We ran DFT (PBEsol) on Ru₄Co₂PtNi [#38] and found that its average volume per atom is 12.5 Å³/atom. When Sn₃SiS₄Se₄ [#10] (+1.5% biaxial strain in the (100) plane, other dimensions held) is calculated with mBJ, the me* is 0.48 m_0. We ran LDA+U on BaMoV2O8 [P-3m1] and found that its maximum spin magnetic moment on a single atom is 1.126 Bohr magnetons. When SnS [#194] is calculated with HSE06 hybrid DFT (remark: doubtful: it includes the strain energy of another functional's geometry), the formation energy per atom is -0.24 eV atom⁻¹. Measurements on SnS (Pnma) find a formation enthalpy of -100 kJ/mol (298 K). When HgVF₆ [#148] is calculated with DFT (PBEsol), the average volume per atom is 14.1 Å³/atom. We ran r2SCAN meta-GGA on In2GaS [Cmcm] (-3% biaxial strain in the (010) plane) and found that its lattice parameter a is 4.020 Å, its b is 22.18 Å, its cell parameter along the c axis is 3.919 Å, its density ρ is 6.301 g/cm^3, its ⟨dNN⟩ is 2.754 Å and its smallest first-neighbour distance of sulfur is 2.688 Å. We ran HLE17 on NaAgRuCl6 [P312] and found that its total magnetic moment per atom is 0.22 μB/atom. When FePt3 [I4/mmm] is calculated with DFT (PBEsol) (remark: doubtful), the E_MAE (easy axis > 0) is -0.139 meV/atom and the Ku is -1.555 MJ/m³. In the lab, FePt3 (chemically disordered, Fm-3m) shows a magnetic anisotropy constant of 0.006 MJ/m³ (film, uniaxial Ku, disordered by ion irradiation). When RuPt₆Ag₃ [#156] is calculated with TM, the DOS within ~0.2 eV of EF is 0.966 states/eV per atom. We ran PET-OMat-S (machine-learned potential) on CrPt₄Ni₃ [#139] (-3.6% uniaxial strain along [001]) and found that its average volume per atom is 13.4 Å³/atom. When C₆H₁₈BGaO [#14] (at 1 GPa) is calculated with rVV10, the average volume per atom is 7.8 Å³/atom. In the lab, C6H18BGaO (P21/c) at ambient pressure shows a volume of 9.26 Å³/atom (190 K, diffraction). We ran r2SCAN meta-GGA on Zr₂Co₂Li [#71] (remark: doubtful: the average over energy may be far from the value at the Fermi level itself, and can even change the other way) and found that its DOS within ~0.2 eV of EF is 0.766 states/eV per atom.